Simulation summary

Crystal, Space group, Case, Method, Remark, Result, measured
NbF₅, I4/m, -, PET-OMat-S+D3(BJ) (machine-learned potential), -, shear modulus (Hill average) 15.20 GPa; Young's modulus (Hill average) 37.03 GPa; elastic constant C11 15.17 GPa; elastic constant C12 7.35 GPa; elastic constant C13 2.92 GPa; elastic constant C33 238.0 GPa, -
ordered Ta₀.₅Nb₀.₅C, Cm, +1% uniaxial strain parallel to [001], PBEsol, -, lattice constant a 16.32 Å; lattice constant b 3.138 Å; lattice constant c 5.496 Å; density 11.21 g/cm³; mean distance to the nearest neighbour 2.217 Å; shortest distance from C to its first shell of neighbours 2.210 Å, -
SnTiCd₂O₆, R3, "+2% (0001) biaxial strain, out-of-plane dimension fixed", LAK, -, electron effective mass 0.36 m_e, -
Zn3SSeTe, P3m1, +1.5% biaxial strain in the (0001) plane, PBE+D3(BJ), -, electron effective mass 0.11 m_e, -
ScInO₃, R32, -, PBEsol, -, lowest optical phonon at the zone centre (negative if imaginary) 154.3 cm⁻¹, -
cubic PbCsF₃, -, -, LDA, -, volume 21.0 Å³/atom, volume = 21.77 Å³/atom (diffraction)
Cu3Au-type PtNi₃, -, -, PBE, -, bulk modulus 204 GPa, -
ordered Sn₀.₅Ge₀.₅S₂, P3̄m1, -, HSEsol, -, computed smallest direct gap 1.798 eV, -
In₄Sb₃I₃, P2/m, "-2.25% (001) biaxial strain, out-of-plane dimension fixed", PBEsol, -, mean distance to the nearest neighbour 2.905 Å; shortest distance from I to its first shell of neighbours 2.891 Å; longest distance from I to its first shell of neighbours 3.183 Å, -
ordered In₀.₇₅Al₀.₂₅N, P3m1, -, PBEsol, -, density 6.243 g/cm³; mean distance to the nearest neighbour 2.051 Å; lattice constant a 3.425 Å; lattice constant c 11.19 Å; mean distance from the In site to its 4 nearest neighbours 2.134 Å, -
lonsdaleite Si, -, (101̄0)-plane biaxial strain: -1%, PBEsol, without LO-TO splitting, highest zone-center phonon 513 cm-1, "unstrained Si (4-layer polytype, P63/mmc): highest zone-centre phonon = 516 cm⁻¹ (powder, Raman at room temperature)"
rock-salt InN, -, "+2.4% (001) biaxial strain, out-of-plane dimension fixed", PW91, doubtful, density of states within about 0.2 eV of the Fermi level 0.037 states/eV per atom, -